First-principles data

Ga2AlSbAs2 (space group Imm2), (100) surface, 8.3 Å film; LAK; E_vac − E_CBM: 3.9 eV
ferroelectric orthorhombic zirconium dioxide(1 0 0) slab, thickness t = 10.5 Å; DFT (PBEsol); E_vac − E_CBM: 3.8 eV; vs experiment: ZrO2 (phase not stated): electron affinity 2.5 eV
indium bismuthide, (110) thin film, ~10 Å thick, outermost Bi replaced by As; r2SCAN meta-GGA; E_vac − E_CBM: 4.5 eV
Ge5SiP6 (space group Cm, monoclinic), two-dimensional structure, 1 monolayer; HSE06@PBE; E_vac − E_CBM: 3.6 eV
InGaS3(11-20) slab (space group R3c, rhombohedral), thickness t = 12.7 Å; DFT (PBE); E_vac − E_CBM: 5.1 eV
platinum(IV) sulfide (space group P-3m1, trigonal), two-dimensional structure, 1 monolayer; rev-vdW-DF2; E_vac − E_CBM: 4.6 eV
thorium orthosilicate(1 1 0) slab (space group I41/amd, tetragonal), thickness t = 10.1 Å; r2SCAN+D4; E_vac − E_CBM: 2.5 eV
Al2NP(11-20) slab (space group P3m1, trigonal), thickness t = 8.7 Å; DFT (PBE); E_vac − E_CBM: 3.9 eV
InGaAlP3(0 1 0) slab (space group Imm2, orthorhombic), thickness t = 9.9 Å; HSE06@PBE; E_vac − E_CBM: 4.1 eV
AlBN2(11-20) slab (space group P3m1, trigonal), thickness t = 8.6 Å; PBEsol+D3(BJ); E_vac − E_CBM: 2.5 eV
cadmium sulphide, (110) thin film, ~15 Å thick, outermost S replaced by Se; DFT (PBE); E_vac − E_CBM: 4.5 eV
Pb2SSe(1 0 0) slab (space group P4/nmm, tetragonal), thickness t = 6.4 Å; DFT (PBEsol); E_vac − E_CBM: 4.0 eV
SnSi2CGe2(0 1 0) slab (space group Cm, monoclinic), thickness t = 3.7 Å; DFT (PBE); E_vac − E_CBM: 4.1 eV
Mg4ZnO5(1 0 0) slab (space group C2/m, monoclinic), thickness t = 17.2 Å; DFT (PBE); E_vac − E_CBM: 3.8 eV
Ga3Al2P2As3(11-20) slab (space group R3m, rhombohedral), thickness t = 4.0 Å; DFT (PBE); E_vac − E_CBM: 3.7 eV
GaAl2P3(1 0 0) slab (space group I-4m2, tetragonal), thickness t = 3.9 Å; DFT (PBE); E_vac − E_CBM: 3.7 eV
3C-SiC (space group F-43m), (110) surface, 10.9 Å film, hydrogen-capped; optB88-vdW; E_vac − E_CBM: 3.3 eV
Ge5STe4 (space group Cm), (010) surface, 4.1 Å film; DFT-LDA; E_vac − E_CBM: 4.2 eV
LiOH, neutral Li vacancy in a sheet, 24-atom cell; HSE06@PBE; E_vac − E_CBM: 4.5 eV
wurtzite zinc telluride(10-10) slab (space group P63mc, hexagonal), thickness t = 7.4 Å; HSE06@PBE; E_vac − E_CBM: 3.0 eV; vs experiment: ZnTe (F-43m): electron affinity 3.53 eV
CdZnSSe(0 1 0) slab (space group Pmc21, orthorhombic), thickness t = 14.1 Å; HSE06@PBE; E_vac − E_CBM: 4.0 eV
3R-molybdenum disulphide (space group R3m, rhombohedral), two-dimensional structure, 1 monolayer; r2SCAN meta-GGA; E_vac − E_CBM: 4.2 eV; vs experiment: MoS2 (P63/mmc): electron affinity 4 eV
zinc blende indium(III) antimonide(1 1 0) slab, thickness t = 14.1 Å; DFT (PBE); E_vac − E_CBM: 4.1 eV; vs experiment: electron affinity 4.59 eV (single crystal, (110) face, photoelectric threshold minus gap)
c-boron arsenide(1 1 0) slab, thickness t = 15.3 Å; r2SCAN meta-GGA; E_vac − E_CBM: 4.7 eV
GeSi7(0 1 0) slab (space group Cmm2, orthorhombic), H-capped slab of thickness 19.0 Å; DFT (PBE); E_vac − E_CBM: 3.9 eV
Sc4O3Se2S (space group C2), (100) surface, 17.5 Å film; r2SCAN+D3(BJ) (remark: doubtful: the cells may differ in a second way, such as a distortion that only some of them made, so their differences needn't come from the stated change); E_vac − E_CBM: 3.1 eV
La3LuO6(11-20) slab (space group P3m1, trigonal), thickness t = 5.8 Å; DFT (PBE); E_vac − E_CBM: 1.4 eV
WSeTe, neutral Te_Se in a sheet, 36-site supercell; DFT (PBE) (remark: doubtful); E_vac − E_CBM: 3.8 eV
reidite (zirconium orthosilicate), (0 0 1) facet, thickness t = 5.2 Å; HSE06@PBE; E_vac − E_CBM: 2.4 eV
KSbO3 (space group R-3), (10-11) surface, 4.5 Å film; DFT (PBEsol); E_vac − E_CBM: 3.2 eV
WS2 (space group P63/mmc), sheet, 3 layers; DFT-LDA; E_vac − E_CBM: 4.4 eV; vs experiment: WS2 (R3m): electron affinity 3.62 eV (film, 1 layer, inverse photoemission with UPS)
zinc-blende AlAs (space group F-43m), (110) surface, 4.1 Å film; PBEsol+D3; E_vac − E_CBM: 3.7 eV; vs experiment: AlAs (F-43m): electron affinity 3.5 eV (300 K)